DFT results

According to PBEsol+SOC, Mn2ZrWO8 (Cmmm) (remark: not the ground state) has a maximum site-projected spin moment of 3.611 Bohr magnetons and a maximum on-site orbital magnetic moment (absolute value) of 0.033 Bohr magnetons.
At the HISS level, LiVTiSe₄ (#8) shows a maximum site-projected spin moment of 1.863 Bohr magnetons.
At the HSE06 hybrid DFT level, RbIrPoO₆ (#149) shows a maximum site-projected spin moment of 1.119 Bohr magnetons.
At the HSE06 hybrid DFT level, Li₃UO₄ (#139) shows a maximum site-projected spin moment of 1.076 Bohr magnetons.
At the DFT-LDA level, a neutral germanium vacancy in Fe₂Co₃Ge (#164) (calculated in a cell of 36 atoms) shows a maximum site-projected spin moment of 2.639 Bohr magnetons.
According to r2SCAN meta-GGA, MnZnTi₂O₆ (#146) has a maximum site-projected spin moment of 4.237 Bohr magnetons.
At the mBJ level, a ruthenium dopant on a gallium site in delafossite CuGaO₂ (Ru doping level: 25%) (remark: doubtful: the run may have ended in a false, metastable or unconverged electronic or spin state) shows a maximum site-projected spin moment of 0.569 Bohr magnetons.
At the r2SCAN meta-GGA level, NiCr₂TiO₆ (#146) shows a maximum site-projected spin moment of 2.590 Bohr magnetons.
At the HSE06 hybrid DFT level, the (110) surface of TiMnIrSn (#216) (8.7 Å slab) (remark: doubtful) shows a maximum site-projected spin moment of 4.322 Bohr magnetons.
According to TASK, the (100) surface of HfVO4 (C2/m) (6.0 Å film) has a maximum site-projected spin moment of 1.106 Bohr magnetons.
According to r2SCAN meta-GGA, a lutetium dopant on a niobium site in Cu₃Nb₂O₈ (#2) (1 in every 4 substituted) (remark: not the ground state) has a maximum site-projected spin moment of 0.697 Bohr magnetons.
According to r2SCAN meta-GGA, the (110) surface of V₃Se₄ (#12) (6.4 Å slab) (remark: not the ground state) has a maximum site-projected spin moment of 2.281 Bohr magnetons.
According to CAM-B3LYP, the neutral zirconium self-interstitial in ZrVAt₆ (#162) (calculated in a cell of 24 atoms) has a maximum site-projected spin moment of 2.628 Bohr magnetons.
At the vdW-DF2 level, the (101) surface of U₂O₂Te (#139) (7.4 Å slab) shows a maximum site-projected spin moment of 2.733 Bohr magnetons.
According to r2SCAN meta-GGA, the (100) surface of Cs₄RhO₄ (#87) (12.9 Å slab) (remark: not the ground state) has a maximum site-projected spin moment of 1.474 Bohr magnetons.
According to PBEsol+SOC, Ca₄IrO₆ (#167) (remark: doubtful: the moment doesn't fit the electron count, so bands are partly filled on this k-mesh) has a maximum site-projected spin moment of 0.428 Bohr magnetons and a maximum on-site orbital magnetic moment (absolute value) of 0.353 Bohr magnetons. Measurements on it find an ordered moment of 0.42 μB (for Ir, 4 K, neutron powder diffraction).
According to DFT (PBEsol), La₂FeAlO₆ (#87) (remark: not the ground state) has a maximum site-projected spin moment of 3.872 Bohr magnetons.
At the r2SCAN meta-GGA level, double perovskite Sc₂MnNiO₆ (remark: not the ground state) shows a maximum site-projected spin moment of 2.695 Bohr magnetons.
According to HSE06 hybrid DFT, LaNdAl₂O₂Se₄ (#8) has a maximum site-projected spin moment of 2.843 Bohr magnetons.
At the PBEsol+SOC level, CsVMo₂O₈ (#164) shows a maximum site-projected spin moment of 1.588 Bohr magnetons and a maximum on-site orbital magnetic moment (absolute value) of 0.056 Bohr magnetons.
According to DFT (PBEsol), rhombohedral NdOF (#166) has a maximum site-projected spin moment of 2.885 Bohr magnetons.
At the HISS level, ZnCr₂Te₄ (#227) shows a maximum site-projected spin moment of 3.442 Bohr magnetons.
According to BEEF-vdW, Gd₂SiO₅ (#14) has a maximum site-projected spin moment of 6.765 Bohr magnetons.
According to r2SCAN+rVV10, the (100) surface of Mg₃MnO₄ (#139) (10.6 Å slab) (remark: not the ground state) has a maximum site-projected spin moment of 4.335 Bohr magnetons.
At the r2SCAN+rVV10 level, TiVCl₆ (#12) shows a maximum site-projected spin moment of 2.237 Bohr magnetons.
According to DFT (PBEsol), a niobium dopant on an yttrium site in YScO₃ (#62) (Nb doping level: 25%) (remark: doubtful: two programs disagree under PBEsol) has a maximum site-projected spin moment of 0.973 Bohr magnetons.
At the HSE06 hybrid DFT level, the (001) surface of CuZn2P2O8 (P-1) (12.3 Å film) shows a maximum site-projected spin moment of 0.770 Bohr magnetons.
At the PBEsol+SOC level, SmCrO4 (I41/amd) shows a maximum site-projected spin moment of 5.158 Bohr magnetons and a maximum on-site orbital magnetic moment (absolute value) of 2.144 Bohr magnetons.
According to r2SCAN+rVV10, K₂NiPbN₆O₁₂ (#202) has a maximum site-projected spin moment of 1.508 Bohr magnetons.
At the HSE06 hybrid DFT level, Np₄SO₃ (#221) shows a maximum site-projected spin moment of 3.371 Bohr magnetons.
At the r2SCAN meta-GGA level, a chromium dopant on a niobium site in 2H-NbSe₂ (1 in every 8 substituted) shows a maximum site-projected spin moment of 2.717 Bohr magnetons.
At the HSE06 hybrid DFT level, neutral oxygen in an interstitial position in YNi₁₂ (#139) (calculated in a cell of 26 atoms) shows a maximum site-projected spin moment of 0.957 Bohr magnetons.